First-principles data

Q: What does r2SCAN+rVV10 give for Li2RbSeCl (I4mm)?
A: The volume is 23.5 Å³/atom.

Task: estimate the DFT-r2SCAN result for Zn16MnSc2 (R3m).
Answer: volume 15.0 Å³/atom

Q: What does DFT-r2SCAN give for In5ZnY6 (Cmmm)?
A: The volume is 25.8 Å³/atom.

Task: estimate the DFT-r2SCAN result for Ta2CeBa2N6 (I4/mmm).
Answer: volume 15.9 Å³/atom

Q: What does r2SCAN+rVV10 give for C8H16CuN4O2 (P-1)?
A: The volume is 8.5 Å³/atom.

Q: What does r2SCAN+rVV10 give for C3H5N13O2 (C2/c)?
A: The volume is 9.6 Å³/atom.

Task: estimate the DFT-r2SCAN result for ZnSe (zinc monoselenide) (P42/mnm).
Answer: volume 23.9 Å³/atom
Measurements on ZnSe (F-43m) find a volume of 22.55 Å³/atom (diffraction).

Q: What does DFT-r2SCAN give for ZrRu2RhB (P4/mmm)?
A: The volume is 13.8 Å³/atom.

Task: estimate the DFT-r2SCAN result for Pd9Ag2Au (P4/mmm).
Answer: volume 15.5 Å³/atom

Task: estimate the r2SCAN+U result for NpCrBa2O6 (Fm-3m).
Answer: volume 14.3 Å³/atom

Q: What does r2SCAN+U give for TlFe(PO4)2 (C2/m)?
A: The volume is 12.0 Å³/atom.

Task: estimate the DFT-r2SCAN result for Ta2CAs (R3m).
Answer: volume 14.1 Å³/atom